Crystal & Space group & System & measured & Theory & Remark & Theoretical energy gap [eV] \\
\hline
Ca$_{7}$CdGe$_{16}$O$_{40}$ & P1 & - & - & HSE06 & - & 4.46 \\
Ag2BeSiO4 & Pca21 & - & - & HSE06 & - & 2.32 \\
HgMoO$_{4}$ & C2/c & - & - & r²SCAN & - & 2.58 \\
W2N & P63/mmc & - & - & r²SCAN & - & 0.00 \\
CuMg2GaS4 & Pmn21 & - & - & r²SCAN & - & 2.13 \\
MgZnS2 & P-4m2 & - & - & HSE06 & - & 3.76 \\
Zn$_{7}$Ru(O$_{2}$)$_{8}$ & R$\bar{3}$ & - & - & r²SCAN & - & 1.08 \\
MgB & R$\bar{3}$m & - & - & r2SCAN+rVV10 & - & 0.00 \\
Y$_{3}$BiTe$_{2}$ & Immm & - & - & r²SCAN & - & 0.00 \\
In$_{31}$VTe$_{16}$S$_{32}$ & Cm & - & - & HSE06 & - & 2.32 \\
ZnBeO$_{2}$ & Pna2$_{1}$ & - & - & HSE06 & - & 4.80 \\
chalcopyrite AgAlTe$_{2}$ & - & - & band gap 2.27 eV (chalcopyrite, direct) & DD-r2SCANH with spin-orbit coupling & - & 2.19 \\
CdZn$_{4}$Te$_{4}$S & Imm2 & - & - & DD-RSH-CAM with spin-orbit coupling & - & 2.21 \\
Y$_{27}$AsN$_{26}$ & Fm$\bar{3}$m & - & - & r2SCANh & - & 0.91 \\
GeC$_{6}$P$_{2}$H$_{18}$Cl$_{4}$ & P2$_{1}$/c & - & - & DD-r2SCANH with spin-orbit coupling & - & 5.88 \\
ordered Hg$_{0.75}$Cd$_{0.25}$Te & P$\bar{4}$3m & - & - & HSE06 & - & 0.33 \\
Li$_{2}$SrBi$_{2}$ & P4/nmm & - & - & HSE06 & - & 0.00 \\
Cu$_{3}$Ge & P6$_{3}$/mmc & - & - & r²SCAN & - & 0.00 \\
KSbO$_{3}$ & Fd$\bar{3}$m & - & - & r2SCAN+rVV10 & - & 2.21 \\
AlTaO$_{4}$ & C2/m & start: r²SCAN & - & GW (G0W0@r2SCAN) & - & 6.71 \\
Ag$_{2}$Hf(PO$_{4}$)$_{2}$ & P$\bar{3}$ & start: r²SCAN & - & GW (G0W0@r2SCAN) & - & 5.75 \\
AgInTeS & I2$_{1}$2$_{1}$2$_{1}$ & - & - & an optimally tuned hybrid with spin-orbit coupling & - & 1.34 \\
CaNiGa4 & Cmcm & - & - & r²SCAN & - & 0.00 \\
NdZnAsO & P4/nmm & - & band gap 1.9 eV (optical) & HSE06 & 4f levels left out & 1.61 \\
Sc$_{4}$CuS$_{2}$ & Cmcm & - & - & HSE06 & - & 0.00 \\
La$_{2}$Bi$_{2}$Ti$_{3}$O$_{12}$ & I4/mmm & - & - & HSE06 & - & 3.62 \\
Ag2ZnSiTe4 & I-4 & - & - & HSE06 & - & 1.52 \\
ThCu6 & Pnma & - & - & r²SCAN & - & 0.00 \\
ThTi$_{7}$O$_{16}$ & P1 & - & - & r2SCANh & - & 3.99 \\
Cs$_{7}$BaHg$_{4}$Ge$_{4}$Te$_{16}$ & C2 & - & - & HSEsol & - & 0.00 \\
Ag$_{2}$HgGeTe$_{3}$S & Cm & - & - & HSE06 & - & 0.73 \\
SrCu23O24 & P-1 & - & - & r2SCAN+U & - & 1.22 \\